Computed values

crystal  symmetry  theory  remark  result  expt.
GeO4Zn2  I-42m  r2SCAN  without LO-TO splitting  maximum zone-center phonon frequency (no LO-TO splitting) 757 cm^-1  GeO4Zn2 (R-3): highest zone-centre phonon 802 cm⁻¹ (micro-Raman)
BaGeN2  I-42d  r2SCAN  -  crystal density 6.27 g/cm3; ΔE vs. competing phases 60 meV per atom; cohesive energy 4.50 eV per atom  -
Cd3Cl6S8Ti4  C2/m  r2SCAN+D4  -  calculated Kane energy at the minimum direct band gap 0.00 eV  -
tetragonal ReSi2  -  r2SCAN, for the best-conducting or the mean polarisation  -  lowest plasmon energy (best-conducting or mean polarization) 2.00 eV  -
Pt2AgH  P-3m1  r2SCAN+rVV10  -  magnetization M 0.00 μ_B/atom  -
InSTl  P31m  vdW-DF3-opt2  -  volume per atom 27.6 A^3/atom  -
Chevrel phase CaMo6S8  -  r2SCAN  -  magnetization M 0.00 μ_B/atom  -
Hf2SnC MAX phase  P63/mmc  PBEsol, Reuss's bound at 300 K  -  Reuss lower bound on the bulk modulus at T = 300 K from GGA-PBEsol 144.1 GPa  bulk modulus 169 GPa (MAX phase)